| formula | symmetry | system | method | remark | result | expt. |
|---|---|---|---|---|---|---|
| Sr2SnTe3 | P-3m1, no. 164 | - | GGA-PBEsol | - | wavenumber of the lowest-lying optical phonon at the Brillouin zone centre (negative if imaginary) 52.15 cm⁻¹ | - |
| SnGe3Se3Te | Pm, no. 6 | +1.12% shear strain between [010] and [100] | r2SCAN+rVV10 | - | mean distance to the closest neighbouring atom 2.620 angstrom; minimum first-shell distance around Sn 2.783 angstrom; longest Sn bond length in the first coordination shell 2.909 angstrom | - |
| AgTeS2 | Pmn21, no. 31 | +2% biaxial strain in the (010) plane | r²SCAN | doubtful: the average over energy may be far from the value at the Fermi level itself, and can even change the other way | density of states within about 0.2 eV of the Fermi energy 0.174 states/eV per atom | - |
| BiInSb2Te6 | C2, no. 5 | C2 order with 54% unlike pairs | PET-OMAD-S (machine-learned potential) | - | volume 31.0 Å³ per atom | - |
| In2B2PAs3 | Cm, no. 8 | -1.5% biaxial strain in the (010) plane | r²SCAN | - | volume 19.3 Å³ per atom | - |
| NiAu2 | Cmmm, no. 65 | - | LDA (VWN) | - | density of states within about 0.2 eV of the Fermi energy 1.083 states/eV per atom | - |
| AgCrF5 | Immm, no. 71 | no spin | LDA | doubtful: the average over energy may be far from the value at the Fermi level itself, and can even change the other way | density of states within about 0.4 eV of the Fermi energy 1.018 states/eV per atom | - |
| Ti2FeCo | P4/mmm, no. 123 | - | GGA-PBEsol | - | volume 12.5 Å³ per atom | - |
| scheelite-type CaMoO4 | I41/a, no. 88 | - | SCAN | - | volume 12.9 Å³ per atom | volume 12.98 Å³/atom (diffraction) |
| Re2GaC | P-6m2, no. 187 | - | r²SCAN | - | volume 12.4 Å³ per atom | - |
| TaTi3Bi2P2 | P3m1 | - | PET-MAD-S 1.6 (machine-learned potential) | - | formation energy from the elements -0.71 eV/atom | - |
| Cs4CrSnBr12 | R-3m | - | GGA-PBEsol | - | magnetization M 0.12 μB/atom | - |
| Cs2AuSb | Cmcm, no. 63 | - | GGA-PBEsol | doubtful | average high-frequency dielectric constant 7.531; polarization-averaged long-wavelength refractive index 2.744 | - |
| La5Ag4Cd | P4/mmm | +2% biaxial strain in the (001) plane | LAK | - | density of states within about 0.2 eV of the Fermi energy 0.994 states/eV per atom | - |
| CH4P2O | P-421m | at 3 GPa | rVV10 | - | volume 12.0 Å³ per atom | - |
| bcc W | - | -1.5% uniaxial strain along [110], other dimensions held | MACE-MPA-0 (machine-learned potential) | - | strain-induced change in total energy 6.675 meV/atom; uniaxial normal stress (compression negative) -9.129 GPa | - |